DFT results

Mn2FeNbO6 [R3] by r2SCAN+U+rVV10 → maximum local moment m_max 4.15 μ_B, magnetization 0.00 T, energy change from FM to the most stable non-FM ordering -73 meV per magnetic atom
Fe3Pt [P4/mmm] by DFT (r2SCAN) → maximum local moment m_max 3.15 μ_B, magnetization 2.10 T, absolute DOS spin polarization at E_F 67 %, energy change from FM to the most stable non-FM ordering 7 meV per magnetic atom [experiment: Fe0.75Pt0.25 (Pm-3m): saturation moment per atom = 2.15 μB; Fe3Pt (ordered fcc, Pm-3m): ordered moment = 2.7 μB (for Fe)]
Rb7Ti8O20 [P21/m] by DFT (r2SCAN) (remark: the magnetic order is undecided) → maximum local moment m_max 0.22 μ_B, magnetization 0.02 T, energy change from FM to the most stable non-FM ordering 0.0 meV per magnetic atom
KGd(CO3)2 [C2/c] by DFT (r2SCAN) (remark: the magnetic order is undecided) → maximum local moment m_max 6.88 μ_B, magnetization 0.00 T, energy change from FM to the most stable non-FM ordering 0.0 meV per magnetic atom
PrNiO3 [Pnma] by r2SCAN+U (remark: 4f moments left out) → maximum local moment m_max 1.41 μ_B, magnetization 0.21 T, absolute DOS spin polarization at E_F 100 %, energy change from FM to the most stable non-FM ordering 39 meV per magnetic atom
NiIn3V4O16 [P-1] by r2SCAN+U (remark: the magnetic order is undecided) → maximum local moment m_max 1.05 μ_B, magnetization 0.04 T, energy change from FM to the most stable non-FM ordering 0.0 meV per magnetic atom
Na4AgCl6 [Cc] by r2SCAN+rVV10 → maximum local moment m_max 0.40 μ_B, magnetization 0.00 T, energy change from FM to the most stable non-FM ordering -2 meV per magnetic atom
Cu2NiReTe4 [Fmm2] by r2SCAN+rVV10 → maximum local moment m_max 0.66 μ_B, magnetization 0.06 T, absolute DOS spin polarization at E_F 83 %, energy change from FM to the most stable non-FM ordering 22.2 meV per magnetic atom
Fe3Al4 [C2/m] by DFT (r2SCAN) (remark: the magnetic order is undecided) → maximum local moment m_max 2.41 μ_B, magnetization 0.00 T, absolute DOS spin polarization at E_F 0.00 %, energy change from FM to the most stable non-FM ordering -3 meV per magnetic atom
Zn3V5O15 [P-1] by r2SCAN+U (remark: the magnetic order is undecided) → maximum local moment m_max 0.70 μ_B, magnetization 0.04 T, energy change from FM to the most stable non-FM ordering 0.0 meV per magnetic atom
Lu3V7SbSiO24 [P1] by hybrid DFT (HSE06) → maximum local moment m_max 0.74 μ_B, magnetization 0.00 T, energy change from FM to the most stable non-FM ordering -1.1 meV per magnetic atom
CrRhCl6 [R3] by r2SCAN+U+rVV10 → maximum local moment m_max 2.73 μ_B, magnetization 0.20 T, energy change from FM to the most stable non-FM ordering 0.5 meV per magnetic atom